{"compound": "stannite Cu2ZnSnSe4", "system": "biaxial ε_∥ = +1.2%, (001) plane", "method": "PET-OMat-S+D3(BJ) (machine-learned potential)", "atomic volume [Å³ per atom]": 23.0, "experimental value": "unstrained Cu2ZnSnSe4 (I-42m): volume 22.93 Å³/atom (diffraction)"}
{"compound": "monoclinic MgSnZn2O4", "space_group": "No. 12", "method": "r²SCAN", "atomic volume [Å³ per atom]": 11.8}
{"compound": "trigonal VReSTe3", "space_group": "No. 156", "system": "pressure: 2 GPa", "method": "PBE+D3(BJ)", "atomic volume [Å³ per atom]": 20.3}
{"compound": "alpha-Sn", "method": "GFN1-xTB (tight binding)", "atomic volume [Å³ per atom]": 34.4, "experimental value": "volume 34.19 Å³/atom (diffraction)"}